{"formula": "Au5Rb4", "sg": "R-3m, no. 166", "xc": "r²SCAN", "ΔH_f [eV atom⁻¹]": -0.31}
{"formula": "BrClV", "sg": "I4_1md, no. 109", "xc": "r2SCAN+U", "ΔH_f [eV atom⁻¹]": -1.41}
{"formula": "YAg2In", "sg": "Fm-3m", "xc": "r²SCAN", "ΔH_f [eV atom⁻¹]": -0.41}
{"formula": "VMnAs", "sg": "F-43m", "xc": "r²SCAN", "ΔH_f [eV atom⁻¹]": -0.33}
{"formula": "MgTe", "sg": "P42/mnm", "xc": "r2SCAN+rVV10", "ΔH_f [eV atom⁻¹]": -0.99, "experiment": "MgTe (P63mc): formation enthalpy = -208 kJ/mol (powder, tabulated experimental enthalpy)"}
{"formula": "N3Sr3V", "sg": "P6_3/m, no. 176", "xc": "GGA-PBEsol", "ΔH_f [eV atom⁻¹]": -0.98}
{"formula": "C2MnO5", "sg": "Fdd2, no. 43", "xc": "GGA-PBE", "ΔH_f [eV atom⁻¹]": -1.27}
{"formula": "AgORb", "sg": "I4/mmm, no. 139", "xc": "r²SCAN", "ΔH_f [eV atom⁻¹]": -0.86}
{"formula": "GaNb6Zr3", "sg": "P4/mmm, no. 123", "xc": "GGA-PBE", "ΔH_f [eV atom⁻¹]": -0.08}
{"formula": "Ir4Ta3Ti", "sg": "P4/mmm, no. 123", "xc": "GGA-PBE", "ΔH_f [eV atom⁻¹]": -0.64}
{"formula": "AgF8Pb", "sg": "P2/m, no. 10", "xc": "r²SCAN", "ΔH_f [eV atom⁻¹]": -1.44}
{"formula": "AgBr5I4", "sg": "C2, no. 5", "xc": "r2SCAN+rVV10", "ΔH_f [eV atom⁻¹]": -0.14}
{"formula": "Au2CuIn3Lu3", "sg": "P-62m, no. 189", "xc": "r²SCAN", "ΔH_f [eV atom⁻¹]": -0.72}
{"formula": "IrNb", "sg": "Pmma, no. 51", "xc": "r²SCAN", "ΔH_f [eV atom⁻¹]": -0.58}
{"formula": "Ag4RbSb2", "sg": "R-3m, no. 166", "xc": "r²SCAN", "ΔH_f [eV atom⁻¹]": -0.18}
{"formula": "Cs3Mn4Sb2Cl17", "sg": "P-3m1", "xc": "r2SCAN+U+rVV10", "ΔH_f [eV atom⁻¹]": -1.63}
{"formula": "Fe9Si2Ti7", "sg": "R-3m, no. 166", "xc": "r²SCAN", "ΔH_f [eV atom⁻¹]": -0.35}
{"formula": "Y2NI2F", "sg": "Pccm", "xc": "vdW-DF3-opt2", "ΔH_f [eV atom⁻¹]": -2.28}
{"formula": "BaCuScSe3", "sg": "Cmcm, no. 63", "xc": "HSEsol", "ΔH_f [eV atom⁻¹]": -1.76}
{"formula": "HLiS", "sg": "Ama2, no. 40", "xc": "GGA-PBE", "ΔH_f [eV atom⁻¹]": -0.78, "experiment": "HLiS (phase not stated): formation enthalpy = -254.4 kJ/mol"}
{"formula": "Cl3Ga", "sg": "P2_1/c, no. 14", "case": "non-spin-polarized", "xc": "r2SCAN+rVV10", "ΔH_f [eV atom⁻¹]": -1.36, "experiment": "Cl3Ga (C2/m): formation enthalpy = -525 kJ/mol (298 K, thermochemical tables)"}
{"formula": "MnFe5Zr2F25", "sg": "Pmm2", "xc": "r²SCAN", "ΔH_f [eV atom⁻¹]": -3.01}
{"formula": "BFe2O4", "sg": "P2_1/c, no. 14", "xc": "r2SCAN+U", "ΔH_f [eV atom⁻¹]": -1.99}
{"formula": "Au2Pd5Tl", "sg": "P4/mmm, no. 123", "xc": "GGA-PBE", "ΔH_f [eV atom⁻¹]": -0.14}